## ordered NiGe$_{0.5}$Si$_{0.5}$ (#4)
DFT (PBEsol) results
V/N: 11.9 Å³/atom

## NbLiO$_{3}$ (#38)
DFT-LDA results
V/N: 12.0 Å³/atom
experimental value: NbLiO3 (R3c): volume = 10.61 Å³/atom (293 K, diffraction)

## diamond cubic Si (#227)
optB86b-vdW results
V/N: 20.3 Å³/atom
experimental value: volume = 20.02 Å³/atom (300 K, diffraction)

## Ti$_{3}$HfSe$_{5}$O$_{3}$ (#25), at 6 GPa
DFT (PBEsol) results
V/N: 17.6 Å³/atom

## InAlN2 (R-3m)
PET-OMat-S (machine-learned potential) results
V/N: 10.7 Å³/atom

## Zn$_{3}$Cd$_{2}$Mg$_{3}$Se$_{8}$ (#35)
DFT (r2SCAN) results
V/N: 25.5 Å³/atom

## RbKMg2F6 (Fm-3m)
DFT (PBE) results
V/N: 13.7 Å³/atom

## Al$_{2}$NiNb (#139)
DFT (r2SCAN) results
V/N: 14.4 Å³/atom